crystal, symmetry, system, method, remark, result, experiment
ordered Pt₂Ge₀.₅Si₀.₅, P6̄m2, -, PBE, -, DOS within ~0.2 eV of E_F 0.454 states/eV per atom, -
NiCuAl₃, I4mm, -, LDA, -, calculated electronic band gap 0.00 eV, -
BaSrZr₂O₆, Pmm2, biaxially strained by +0.75% in the (001) plane, rigid-ion Morse (force field), doubtful, strain energy per atom 2.154 meV per atom; average of the two in-plane principal stresses (tension taken as positive) 3.087 GPa, -
W₂Mo₂SeS₇, Cm, biaxially strained by +3% in the (100) plane, PBE, -, calculated minimum direct energy gap 0.907 eV, -
BaSrHf₂O₆, P4/mmm, biaxially strained by +0.5% in the (110) plane, PBEsol, -, perpendicular strain ε_⊥ along the (110) normal -0.336 %, -
PbSiSb₂, P3m1, -, PBE, doubtful, Fermi-surface average of v_F 7.769 10⁵ m/s, -
MgHgBe₃S₅, R3m, -, PET-OMat-S (machine-learned potential), without LO-TO splitting, maximum zone-center phonon frequency (no LO-TO splitting) 630 cm⁻¹, -
YAl₃O₆, C2/m, -, HSE06@PBE, -, calculated electronic band gap 6.09 eV, -
HfZr₂TaO₈, P4̄m2, biaxially strained by -2% in the (100) plane, PBEsol, -, average volume per atom 10.5 Å3/atom, -
RuNi₃, Pmmn, shear strain of +1.12% between the [001] and [100] directions, PBEsol, -, mean nearest-neighbor separation 2.481 Å; shortest Ru nearest-neighbour distance 2.489 Å; maximum distance from Ru to its first-shell neighbors 2.522 Å, -
wolframite-type scandium niobate, -, "(001) biaxial strain, ε_∥ = +2%, ε_⊥ = 0", r2SCAN, -, CBM effective mass 1.68 m₀, -
cubic perovskite SrWO₃, -, -, PBEsol, -, average volume per atom 12.5 Å3/atom, -
STO, R3m, -, GLLB-SC, -, calculated electronic band gap 4.03 eV, SrTiO3 (cubic perovskite): band gap 3.3 eV (stated as direct at zone centre)
lanthanum niobate, P4̄m2, cell parameters taken from YNbO₄, PBEsol, -, CBM effective mass 0.75 m₀, -
rock-salt zirconium nitride, Fm3̄m, under an applied pressure of 4 GPa, CHGNet 0.3.0 (machine-learned potential), -, average volume per atom 12.0 Å3/atom, ZrN (Fm-3m) at ambient pressure: volume 11.99 Å³/atom (diffraction)
Co2Ni5, Immm, -, PBEsol, -, magnetic moment 0.91 μB/atom, -
cubic boron antimonide, -, -, PBE, -, CBM effective mass 0.33 m₀, -
Li₄TaCo₃O₈, R3̄m, -, RPBE, -, magnetic moment 0.62 μB/atom, -
GeSSe, -, "2D slab, cell parameters taken from SnSSe", HSE06@PBE, -, calculated minimum direct energy gap 1.402 eV, -
CdZnSSe, P3m1, -, PBE, -, average volume per atom 24.6 Å3/atom, -
barium titanium selenide, Amm2, -, MACE-MPA-0 (machine-learned potential), -, Hill-averaged shear modulus G_H 12.05 GPa; E_Hill 32.73 GPa, -
rock-salt HfN, Fm-3m, "+2.4% biaxial strain in the (001) plane, other dimensions held", PBEsol, without LO-TO splitting, maximum zone-center phonon frequency (no LO-TO splitting) 507 cm⁻¹, -
LuTaO4, P-4m2, -, SevenNet-l3i5 (machine-learned potential), -, average volume per atom 11.2 Å3/atom, LuTaO4 (P2/c): volume 11.92 Å³/atom (diffraction)
Cr₂SbCl, R3̄m, -, PBEsol, -, formation energy per atom 0.20 eV atom⁻¹, -